SevenNet-l3i5 (machine-learned potential) gives trigonal In4N3As (P3m1, #156) a cell volume per atom of 18.7 Å³ per atom.
DFT (r2SCAN) predicts that vacancy-ordered double perovskite Cs2SnCl6 has a theoretical smallest direct gap of 3.195 eV. As measured, it has an optical gap of 4.53 eV (powder, diffuse reflectance).
DFT (PBEsol) predicts that tetragonal Pb2ZrNbO6 (P4/mmm, #123) has a DOS within ~0.2 eV of EF of 0.358 states/eV per atom.
DFT (LDA) predicts that hexagonal VMoTe4 (P-6m2, #187) (on the lattice of TaMoTe4) has a magnetization M of 0.10 Bohr magnetons per atom.
revPBE gives rhombohedral Sc2SeTe2 (R3m, #160) a conduction-band effective mass of 0.48 m₀.
PET-OMat-S (machine-learned potential) predicts that tetragonal Na2Re2AsP (P4mm, #99) has a formation energy per atom of -0.14 eV per atom.
PET-MAD-S 1.6+D3(BJ) (machine-learned potential) predicts that rhombohedral NaYF4 (R-3m, #166) has a B0 of 60 GPa.
DFT (PBEsol) gives orthorhombic Ba2ZrTiO6 (Pmm2, #25) (-3% biaxial strain in the (001) plane, other dimensions held) (remark: doubtful) a conduction-band effective mass of 0.85 m₀.
DFT (PBE) predicts that matlockite-type SrFCl (-1.2% biaxial strain in the (001) plane) has a cell volume per atom of 20.4 Å³ per atom. When unstrained SrFCl (P4/nmm) is measured, the volume is 19.74 Å³/atom (diffraction).
PET-OMat-S (machine-learned potential) predicts that orthorhombic CuGaO2 (Pna2_1, #33) (-1% biaxial strain in the (100) plane) (remark: without LO-TO splitting) has a highest Γ-point phonon frequency of 660 cm-1. Experimentally, unstrained CuGaO2 (rhombohedral delafossite, R-3m) has a highest zone-centre phonon of 729 cm⁻¹ (Raman spectroscopy).
DFT (PBEsol) predicts that orthorhombic SnTiN2 (Ima2, #46) has a theoretical smallest direct gap of 1.112 eV.
PET-OMAD-S (machine-learned potential) predicts that In4GaP5 (I-4m2) has an elastic constant C44 of 43.85 GPa, a Poisson's ratio (Voigt–Reuss–Hill average) of 0.292, a Vickers hardness (empirical model) of 4.923 GPa, a longitudinal sound speed in the polycrystalline material of 4.875 km s⁻¹, a polycrystalline transverse sound velocity of 2.641 km s⁻¹ and a Debye characteristic temperature from elastic data of 303.0 K.
DFT (PBEsol) predicts that tetragonal ZrO2 (+2.4% biaxial strain in the (001) plane) has a cell length a of 3.671 Å, a c-axis length of 5.132 Å, a theoretical density of 5.917 g cm⁻³, a mean nearest-neighbour (NN) spacing of 2.096 Å, a minimum first-shell distance around O of 2.096 Å and a distance from O to its farthest first-shell neighbor of 2.096 Å. Measurements on unstrained ZrO2 (tetragonal, P42/nmc) find a = 5.11 Å (face-centred fluorite-type cell) and a density of 6.1 g/cm³ (theoretical density).
GW (G₀W₀@PBE) gives tetragonal TlGaS2 (I4/mcm, #140) a theoretical band gap of 1.42 eV. Experimentally, TlGaS2 (C2/c) has a band gap of 2.45 eV (direct).
DFT (PBE) predicts that monoclinic RbKLu2S4 (C2/m, #12) has a hole effective mass (harmonic mean over directions) of 0.511 m₀.
DFT (PBE) predicts that MoHfP2 (P-3m1) (+2.4% uniaxial strain along [11-20]) has a cell length a of 3.327 Å, a c-axis length of 6.702 Å, a theoretical density of 8.578 g cm⁻³, a mean nearest-neighbour (NN) spacing of 2.522 Å, a minimum first-shell distance around Mo of 2.489 Å and a distance from Mo to its farthest first-shell neighbor of 2.499 Å.